Computed values

When Sr3GeO (Pnma) is measured, the volume is 25.73 Å³/atom (diffraction). Within GGA-PBEsol, cubic antiperovskite Sr3GeO [Pm-3m] is found to have a volume of 25.0 Å³/atom. SrNiBr₆ [R3̄m, No. 166] was studied in GGA-PBEsol, where its volume equals 28.1 Å³/atom. chalcopyrite CuGaTe2 [I-42d] was studied in HSE, where its volume equals 27.6 Å³/atom. Within r²SCAN, YNi₂In₄ [I4/mmm, No. 139] is found to have a volume of 19.5 Å³/atom. Experimentally, Cu2ZnGeSe4 (I-42m) has a volume of 21.73 Å³/atom (diffraction). stannite Cu₂ZnGeSe₄ was studied in HSE, where its volume equals 22.1 Å³/atom. In the lab, SiS2 (I-42d) shows a volume of 21.34 Å³/atom (diffraction). SiS₂ [I4/mcm, No. 140] was studied in HSE, where its volume equals 17.8 Å³/atom. Within TPSS, Mo₂Si [I4/mmm, No. 139] is found to have a volume of 14.4 Å³/atom. Within r²SCAN+rVV10, V6Mo [R-3] (-3% biaxial strain in the (0001) plane) is found to have a volume of 13.3 Å³/atom. BaCaMo₂O₈ [I4̄, No. 82] was studied in r²SCAN, where its volume equals 14.9 Å³/atom. Within GGA-PBEsol, SrNiAgSi2 [F222] is found to have a volume of 17.7 Å³/atom. Experiment gives WSe2 (P63/mmc) at ambient pressure a volume of 20.26 Å³/atom (diffraction). 2H-WSe₂ (pressure: 1.5 GPa) was studied in r²SCAN+rVV10, where its volume equals 20.1 Å³/atom. Experiment gives La2CuO4 (Cmce) a volume of 13.63 Å³/atom (diffraction). T′-La₂CuO₄ was studied in PET-MAD-S 1.6 (machine-learned potential), where its volume equals 14.2 Å³/atom. Within rVV10, Hf2TiTe6 [P-3m1] (-1% biaxial strain in the (0001) plane) is found to have a volume of 29.8 Å³/atom. Within GGA-PBEsol, rhombohedral NiF₃ [R3̄c, No. 167] is found to have a volume of 10.7 Å³/atom. Within SCAN, MgPb₂SnSe₃S [Pm, No. 6] is found to have a volume of 26.1 Å³/atom. Within HISS, InGaB2Sb4 [Amm2] is found to have a volume of 24.0 Å³/atom. Experimentally, TiCo3 (Pm-3m) has a volume of 11.80 Å³/atom (diffraction). TiCo3 [R-3m] was studied in EAM (force field), where its volume equals 12.6 Å³/atom. Within DFT-LDA, InGeP [Cm] is found to have a volume of 20.0 Å³/atom. Within PBEsol+D3(BJ), BaMgO₂ [P3₁21, No. 152] is found to have a volume of 16.3 Å³/atom. Within GGA-PBEsol, ZnMn₄S₂Te₃ [R3m, No. 160] is found to have a volume of 25.5 Å³/atom. GaAl₃N₃As [Pm, No. 6] (uniaxial strain ∥ [100]: +1.6%) was studied in r²SCAN, where its volume equals 13.3 Å³/atom. Mo₃S₂SeTe₃ [Cm, No. 8] (pressure: 6 GPa) was studied in rVV10, where its volume equals 20.8 Å³/atom. Within MACE-MPA-0 (machine-learned potential), K2TlAsCl6 [R3] (-0.8% biaxial strain in the (11-20) plane) is found to have a volume of 32.9 Å³/atom. Pd₂Zn₃ [P3̄m1, No. 164] was studied in r²SCAN+D3(BJ), where its volume equals 15.5 Å³/atom. ordered Sr₃As₁.₅P₀.₅ [Cm, No. 8] was studied in PET-MAD-S 1.6 (machine-learned potential) (remark: doubtful: it relaxed to a cell whose proportions differ from the given one's by over 8%), where its volume equals 33.0 Å³/atom. Within GGA-PBEsol, Ti₆IrBi [Pm3̄, No. 200] (under biaxial strain of +1% in the (001) plane) is found to have a volume of 16.7 Å³/atom. Within r²SCAN, HgZnGe₂Bi₄ [I4̄, No. 82] is found to have a volume of 33.3 Å³/atom. ordered ZrIn₀.₅Al₀.₅ [Cmmm, No. 65] was studied in MS-PBEl, where its volume equals 20.7 Å³/atom. Within DFT-LDA, Ta₃Mo₅ [Cmmm, No. 65] is found to have a volume of 15.8 Å³/atom. VW₃CN₃ [Amm2, No. 38] was studied in MACE-MPA-0 (machine-learned potential), where its volume equals 9.7 Å³/atom. ordered BBr₀.₅I₂.₅ [Pm, No. 6] was studied in PET-OMat-S+D3(BJ) (machine-learned potential), where its volume equals 37.1 Å³/atom. Within CHGNet 0.3.0 (machine-learned potential), VRuO₄ [Cmmm, No. 65] (remark: doubtful: it relaxed to a cell whose proportions differ from the given one's by over 8%) is found to have a volume of 10.7 Å³/atom.